Computed values

* SmCuAl3 (I4mm): r²SCAN bulk modulus 93 GPa
* pyrochlore Pt2In2O7: r²SCAN bulk modulus 222 GPa
* YSi3 (I4/mmm): r²SCAN bulk modulus 93 GPa
* CrHf15O32 (Cm): r²SCAN bulk modulus 245 GPa
* Nb5Sb4 (I4/m): r²SCAN bulk modulus 100 GPa
* BaAg (Pnma): r²SCAN bulk modulus 24 GPa
* Mg2TiO4 (Cmmm): r2SCAN+U bulk modulus 129 GPa; vs experimental value: Mg2TiO4 (cubic inverse spinel, Fd-3m): bulk modulus = 166 GPa (powder, 300 K, high-pressure XRD)
* ErNiSi (Pnma): r²SCAN bulk modulus 124 GPa
* MgTaPd6 (P4/mmm): r²SCAN bulk modulus 173 GPa
* HgBiAs (P3m1): r2SCAN+rVV10 bulk modulus 29 GPa
* UHfNb2C4 (P2/m): r²SCAN bulk modulus 268 GPa
* ReSi17N24 (Pm): r²SCAN bulk modulus 243 GPa
* LiHfNi4 (F-43m): r2SCAN+rVV10 bulk modulus 173 GPa
* Nb3Mo (P4/mmm): r²SCAN bulk modulus 196 GPa; vs experimental value: Nb0.75Mo0.25 (alloy, Im-3m): bulk modulus = 188.8 GPa (298 K, ultrasonic pulse superposition)
* Ca3Pt2Ga (Fd-3m): r²SCAN bulk modulus 66 GPa
* β-Ta3Ge: LDA bulk modulus 224 GPa
* L12 Pt3Cu: r2SCAN+rVV10 bulk modulus 258 GPa
* YTi4N6 (Cmcm): r²SCAN bulk modulus 238 GPa
* Pd3Au4 (Immm): r2SCAN+rVV10 bulk modulus 181 GPa
* In3Se4 (R-3m): r²SCAN bulk modulus 29 GPa
* V5C2 (P-1): r²SCAN bulk modulus 233 GPa
* ThNi3B (Imma): r2SCAN+rVV10 bulk modulus 164 GPa
* Cd2SnO4 (R-3): r²SCAN bulk modulus 107 GPa
* eta2-CuAl (C2/m): PBEsol bulk modulus 126 GPa
* Ag4Cd3Sn (Pmma): r²SCAN bulk modulus 77 GPa
* HfNb2C3 (Immm): r²SCAN bulk modulus 291 GPa
* Ta4Nb4Ru (I4/mmm): r²SCAN bulk modulus 204 GPa
* SrCd2 (Imma): r²SCAN bulk modulus 36 GPa
* Li2Mn2(PO4)3 (P-1): r2SCAN+U bulk modulus 85 GPa
* Sn5Se2I6 (C2/m): r2SCAN+rVV10 bulk modulus 21 GPa
* CaV3O6 (Immm): r²SCAN bulk modulus 170 GPa
* HfNbB4 (Immm): r²SCAN bulk modulus 275 GPa